Simulation summary

Crystal  Space group  Case  Functional  Remark  Formation energy [eV per atom]  expt.
CsCl-type AgMg  -  -  PBE+D3(BJ)  -  -0.2  formation enthalpy -36.9 kJ/mol (at 273 K, by solution calorimetry)
MgCd3Zn4O8  Pm  -  PBE+D3  doubtful: it includes the strain energy of another functional's geometry  -1.4  -
HfPbCSn  P3m1  -  DFT-PBE  -  0.7  -
B6N5P  Cm  -  DFT-PBEsol  -  -0.9  -
ZnSnSi2O7  C2  -  MACE-MPA-0 (machine-learned potential)  -  -2.4  -
CoCuGa6  P-6m2  -  PET-OMat-S (machine-learned potential)  -  0.0  -
MnFe3  Cmmm  -  RPBE  doubtful: it includes the strain energy of another functional's geometry  0.1  -
CdSn3Te4  Pm-3m  -  DFT-r2SCAN  doubtful: it includes the strain energy of another functional's geometry  -0.3  -
rutile GeO2  P4_2/mnm  -  LAK  doubtful: it includes the strain energy of another functional's geometry  -1.9  formation enthalpy -138.7 kcal/mol, or -2.005 eV/atom (tetragonal, 298 K)
PtSi3P2  P1  -  DFT-r2SCAN  -  -0.5  -
ordered NiSi0.25Ge0.75  Pmn2_1  -  PET-OMat-S (machine-learned potential)  -  -0.3  -
ordered Al0.75In0.25P  P-43m  -  DFT-PBEsol  -  -0.5  -
Mg2Sn2STe3  Pmmm  -  PET-MAD-S 1.6 (machine-learned potential)  -  -0.7  -
ordered In0.75Al0.25As  R3m  -  DFT-r2SCAN  doubtful: it includes the strain energy of another functional's geometry  -0.4  -
HfVCN  R3m  -  DFT-r2SCAN  -  -1.2  -
Bi2Te3  -  2D slab  DFT (LDA)  -  -0.1  -